Crystal & Space group & Case & Theory & Remark & Result & expt. \\
\hline
cubic perovskite SnBaO$_3$ & - & - & optB88-vdW & doubtful & mean atomic volume 14.5 Å³/atom & volume 13.87 Å³/atom (diffraction) \\
FeB-type TiSi & Pnma, #62 & (001) slab, t$_{film}$ = 7.4 Å & LDA & - & workfunction 4.30 eV & - \\
RuTa & R-3m, #166 & Ti at the Ta position (TiTa), 1 out of 16 & MACE-MPA-0 (machine-learned potential) & - & substitution energy -0.55 eV & - \\
MoNbSe$_3$Te & P3m1, #156 & - & optB88-vdW & - & mean density of states in a window of roughly ±0.4 eV centred on E$_F$ 0.462 states/eV per atom & - \\
MoN & P6$_3$/mmc, #194 & (11-20) slab, t$_{film}$ = 4.3 Å & AM05 & - & calculated E$_g$ 0.00 eV & bulk MoN (hexagonal, ordered, P63mc): band gap 0 eV (a metal, no gap) \\
PdPtSi & C2/m, #12 & Zn at the Pd position (ZnPd), 1 out of 8 & PBE & - & mean density of states in a window of roughly ±0.4 eV centred on E$_F$ 0.445 states/eV per atom & - \\
tetragonal ZrO$_2$ & - & (100) slab, t$_{film}$ = 10.8 Å & PBEsol & - & mean nearest-neighbour distance 2.027 Å; film thickness t from the outermost nuclear positions 9.396 Å; shortest interatomic distance d$_{min}$ 1.994 Å & - \\
Co2Si & Pnma & (001) surface, 13.9 Å film & PBEsol & - & mean density of states in a window of roughly ±0.2 eV centred on E$_F$ 0.986 states/eV per atom; DOS spin polarization near E$_F$ -17.75 %; highest spin magnetic moment among all atomic sites 1.120 μ_B & - \\
B$_4$NP$_3$ & Pmm2, #25 & neutral interstitial B (B$_{\mathrm{i}}$), 32-site supercell & PBE & - & maximum host-atom displacement 1.399 Å & - \\
In3NPAs & P3m1 & S substituting for P, 1 in 4 & PBEsol & - & lattice parameter a 3.989 Å; c-axis length 9.940 Å; average distance from the impurity site to the 4 nearest atoms 2.595 Å; ΔV$_{atom}$/V$_{atom}$ 0.371 % & - \\
Ag2Al5 & R-3m & - & PET-MAD-S 1.6 (machine-learned potential) & - & E$_{form}$ -0.01 eV per atom & - \\
alpha-Ga$_2$O$_3$ & R-3c, #167 & (0001) slab, t$_{film}$ = 4.5 Å & PBE+D3(BJ) & doubtful: it includes the strain energy of another functional's geometry & surface energy 1.42 J m⁻² & - \\
Ni$_2$CoFe & Pmm2, #25 & (110) slab, t$_{film}$ = 4.1 Å & r2SCAN & doubtful: it includes the strain energy of another functional's geometry & surface energy 2.09 J m⁻² & - \\
tetragonal HfSrO$_3$ & I4/mcm, #140 & (100) slab, t$_{film}$ = 8.6 Å & PBE & - & ionisation energy 6.04 eV & - \\
FeB-type ZrSi & - & (010) slab, t$_{film}$ = 3.8 Å & PBEsol & - & mean nearest-neighbour distance 2.549 Å; film thickness t from the outermost nuclear positions 2.056 Å; shortest interatomic distance d$_{min}$ 2.392 Å & - \\
lonsdaleite (C) & P63/mmc & As substituting for C, 1 in 48 & PBEsol & - & substitution energy 9.48 eV & - \\